* In3SbS6 in P21/m, (1 0 0) surface, 2 S termination above In, from the bulk band edges: HSE06 hybrid DFT VBM depth below vacuum 5.92 eV
* CsCuS4 in P212121, (0 1 0) surface, S termination above S (out of CsS), Cs (out of CsS) and CuS, from the bulk band edges: HSE06 hybrid DFT VBM depth below vacuum 5.63 eV
* Rh2O3(II)-type Fe2O3 in Pbcn, (001) surface, ending in half a plane of O over O and Fe, from the bulk band edges: r²SCAN+U VBM depth below vacuum 6.98 eV; vs experiment: Fe2O3 (hematite (alpha, corundum type), R-3c): ionisation energy 6.6 eV (film, photoelectron spectroscopy)
* BaSr3Ti4O12 in P4/mmm, (1 0 1) surface, O (out of TiO2) termination above Sr (out of SrO), O (out of TiO2), Sr (out of SrO), TiO2 and SrO, from the bulk band edges: HSE06 hybrid DFT VBM depth below vacuum 5.11 eV
* SrTi(PO4)2 in C2/m, (1 0 0) surface, O termination above O, from the bulk band edges: HSE06 hybrid DFT VBM depth below vacuum 10.58 eV
* Zn2InTaN4 in Pmn21, (1 1 0) surface, In termination above N, from the bulk band edges: HSE06 hybrid DFT VBM depth below vacuum 5.83 eV
* Cd2OS in Cm, (3 0 -1) surface, CdOS (out of CdO2S2) termination above Cd, from the bulk band edges: r2SCAN meta-GGA VBM depth below vacuum 6.22 eV
* Ca4TiN4 in P-1, (1 0 1) surface, Ca termination above CaN, from the bulk band edges: HSE06 hybrid DFT VBM depth below vacuum 2.34 eV